Simulation summary

Mo4S2Se3Te3 (space group Pm), +1.5% uniaxial strain along [100] by PBE+D3(BJ) → volume per atom 21.0 Å^3/atom
orthorhombic LiC (space group Immm) by PET-OMat-S (machine-learned potential) → volume per atom 11.7 Å^3/atom [experiment: volume = 11.99 Å³/atom (diffraction)]
rhombohedral LaRh$_{3}$ (space group R$\bar{3}$m), 12 GPa by SevenNet-0 (machine-learned potential) → volume per atom 17.3 Å^3/atom [experiment: LaRh3 (R-3m) at ambient pressure: volume = 18.06 Å³/atom (diffraction)]
ScHgInC2 (space group P-4m2) by GGA-PBE → volume per atom 18.2 Å^3/atom
cubic zinc sulfide, ε_[110] = -1.6%, uniaxial by GGA-PBE → volume per atom 20.1 Å^3/atom [experiment: unstrained ZnS (F-43m): volume = 19.84 Å³/atom (diffraction)]
trigonal Cd$_{5}$HgS$_{5}$Se (space group P31m) by PBEsol+D3 → volume per atom 24.8 Å^3/atom
monoclinic AuInI$_{4}$ (space group C2/m), 2 GPa by PBE+D3(BJ) → volume per atom 32.0 Å^3/atom
trigonal Cd$_{2}$Mg$_{6}$S$_{5}$Se$_{3}$ (space group P3m1) by PET-OMat-S (machine-learned potential) → volume per atom 25.2 Å^3/atom
trigonal CoNi$_{7}$Si$_{4}$ (space group P$\bar{3}$m1), 5 GPa by GGA-PBE → volume per atom 10.7 Å^3/atom
trigonal HfWCN (space group P3m1) by GGA-PBEsol → volume per atom 11.1 Å^3/atom
cubic Ti$_{4}$FeS$_{8}$ (space group F$\bar{4}$3m) by PET-OMat-S (machine-learned potential) → volume per atom 19.1 Å^3/atom [experiment: Ti4FeS8 (C2/m): volume = 17.82 Å³/atom (diffraction)]
NaCu3O2 (space group R-3m), at 2.5 GPa by vdW-DF → volume per atom 15.2 Å^3/atom
ScBi2FeO6 (space group R3) by GGA-PBE → volume per atom 13.7 Å^3/atom
cubic LaAg (space group Pm$\bar{3}$m) by PET-OMAD-S (machine-learned potential) → volume per atom 26.7 Å^3/atom [experiment: volume = 26.58 Å³/atom (diffraction)]
tetragonal barium iron tantalate (space group P4/mmm), ε_[110] = -3%, uniaxial by GGA-PBEsol (remark: not the ground state) → volume per atom 13.0 Å^3/atom
hexagonal Ta$_{5}$P$_{6}$ (space group P6$_{3}$/mcm), +0.75% biaxial strain parallel to (10$\bar{1}$0) by MACE-MPA-0 (machine-learned potential) → volume per atom 16.4 Å^3/atom